{"formula": "Li2AgSn", "sg": "Fm-3m", "xc": "r2SCAN-L", "volume [Å³/atom]": 17, "experimental value": "volume = 17.68 Å³/atom (diffraction)"}
{"formula": "ZrRuAl2", "sg": "No. 216", "xc": "PET-OMAD-S (machine-learned potential)", "volume [Å³/atom]": 16}
{"formula": "Ti2CuC", "sg": "P63/mmc", "xc": "PBEsol", "volume [Å³/atom]": 13}
{"formula": "MgZn2O3", "sg": "No. 139", "case": "(001) plane strained biaxially by -1.6%", "xc": "PBEsol", "volume [Å³/atom]": 9}
{"formula": "Mn5Fe", "sg": "No. 65", "xc": "OFR2", "remark": "doubtful", "volume [Å³/atom]": 11}
{"formula": "Ta2Co", "sg": "I4/mcm", "case": "+1% biaxial strain in the (110) plane", "xc": "r2SCAN", "volume [Å³/atom]": 15, "experimental value": "unstrained Ta2Co (I4/mcm): volume = 15.49 Å³/atom (diffraction)"}
{"formula": "Ta2CrMn2Co", "sg": "No. 12", "xc": "PET-OMat-S (machine-learned potential)", "volume [Å³/atom]": 13}
{"formula": "BaCaBi2O4I2", "sg": "No. 38", "case": "(001) plane strained biaxially by +1%", "xc": "PBEsol", "volume [Å³/atom]": 23}
{"formula": "Co2RhNi3Mg6", "sg": "No. 71", "case": "(001) plane strained biaxially by +2%", "xc": "r2SCAN", "volume [Å³/atom]": 14}
{"formula": "Cr2GaC", "sg": "No. 12", "xc": "HSE06", "remark": "doubtful", "volume [Å³/atom]": 13}
{"formula": "In2Al3As2Sb3", "sg": "No. 160", "xc": "HSE06", "volume [Å³/atom]": 29}
{"formula": "Ba2ScO3", "sg": "No. 71", "xc": "r2SCAN+SOC", "volume [Å³/atom]": 18}